Cd2 In1 O6 Sb1 (R3, #146) by LDA -> formation energy from the elements -1.7 eV/atom
SnHg2ZnTe4 (tin mercury zinc telluride) (P3m1, #156) by LDA -> formation energy from the elements -0.1 eV/atom
Li3TaO4 (lithium tantalum oxide) (I-42m, #121) by r2SCAN -> static dielectric constant κ 6
SrPdSb (strontium palladium antimonide) (P-6m2, #187), +1% uniaxial strain along [1-100] by rev-vdW-DF2 -> lowest zone-centre optic mode frequency (negative when imaginary) 77.68 cm^-1
Al2 As3 Ga2 P1 (Fmm2, #42) by PET-MAD-S 1.6 (machine-learned potential) -> average lattice thermal conductivity at 300 K 30.91 W/(m K), isotopically pure lattice thermal conductivity κ_pure at 300 K, averaged over x, y and z 31.51 W/(m K)
Al2Se3 (Cc) by r2SCAN -> average volume per atom 25 Å³/atom [observed: volume 24.63 Å³/atom (diffraction)]
Ga3Al2N5 (gallium aluminum nitride) (I-4m2, #119) by PET-OMAD-S (machine-learned potential) -> average lattice thermal conductivity at 300 K 88.56 W/(m K), κ_L perpendicular to c at 300 K 106.5 W/(m K), isotopically pure lattice thermal conductivity κ_pure at 300 K, averaged over x, y and z 95.59 W/(m K) [observed: Al0.4Ga0.6N (alloy, P63mc): thermal conductivity 25 W/(m K) (300 K, 0.7 um thick HVPE film on sapphire, 3-omega)]
intermetallic Y2ZnIn (Fm-3m, #225), +1% biaxial strain in the (110) plane by PBEsol -> calculated energy gap 0.0 eV